Calculated properties

When α-SnCN$_{2}$H$_{5}$I$_{3}$ (Amm2, No. 38) (-1.5% uniaxial strain along [010]) is calculated with r2SCAN, the volume is 21.6 Å³/atom. As measured, unstrained SnCN2H5I3 (Amm2) has a volume of 21.13 Å³/atom (340 K, diffraction).

When orthorhombic LiNi$_{3}$Cu$_{3}$Sn (Amm2, No. 38) (-0.8% biaxial strain in the (100) plane) is calculated with r2SCAN, the volume is 12.2 Å³/atom.

We ran PW91 on rhombohedral Li$_{2}$BiNbO$_{6}$ (R$\bar{3}$, No. 148) and found that its m$_{e}$* is 0.74 mₑ.

When BaIrAgIn2 (I4mm) (+1% uniaxial strain along [110]) is calculated with PBEsol, the DOS within ~0.2 eV of E$_{F}$ is 0.584 states/eV per atom, the elastic strain energy is 0.222 meV/atom and the uniaxial stress (tension positive) is 0.366 GPa.

When PbGeCS (P3m1) (-1% biaxial strain in the (0001) plane) is calculated with PBE+D3(BJ), the volume is 19.7 Å³/atom.

We ran PET-OMat-S (machine-learned potential) on trigonal InGa$_{2}$N$_{3}$ (P3m1, No. 156) and found that its lowest optical phonon frequency at Γ (imaginary shown as negative) is 89.65 cm^-1.

When monoclinic Ge$_{5}$SnN$_{8}$ (Pm, No. 6) is calculated with revPBE (remark: doubtful), the hole effective mass (harmonic mean over directions) is 6.362 mₑ.

When rhombohedral Cd$_{6}$As$_{3}$Bi (R$\bar{3}$m, No. 166) is calculated with MACE-MPA-0 (machine-learned potential) (remark: without LO-TO splitting), the highest-frequency Γ mode without LO–TO splitting is 176 cm^-1.

When tetragonal bilayer strontium ruthenate (+2% uniaxial strain along [100], other dimensions held) is calculated with PBE, the average nearest-neighbor distance is 2.144 Å, the minimum first-shell distance around Sr is 2.465 Å and the first-shell Sr bond distance (max.) is 2.847 Å.

We ran PBE on trigonal Al$_{2}$AsSb (P3m1, No. 156) and found that its lowest optical phonon frequency at Γ (imaginary shown as negative) is 56.33 cm^-1.

We ran PBE on rhombohedral GaAlAsSb (R3m, No. 160) (+2% biaxial strain in the (0001) plane, other dimensions held) and found that its average nearest-neighbor distance is 2.576 Å, its minimum first-shell distance around Sb is 2.663 Å and its first-shell Sb bond distance (max.) is 2.708 Å.

When orthorhombic MgLiP (Pnma, No. 62) is calculated with MACE-MPA-0 (machine-learned potential), the Voigt–Reuss–Hill shear modulus is 33.17 GPa, the polycrystalline Young's modulus (Hill) is 83.42 GPa, the Poisson's ratio (Voigt–Reuss–Hill average) is 0.258, the aggregate compressional wave velocity V$_{P}$ is 6.888 km/s, the transverse sound velocity v$_{t}$ of the polycrystalline aggregate is 3.936 km/s and the Debye temperature from elastic constants is 515.9 K.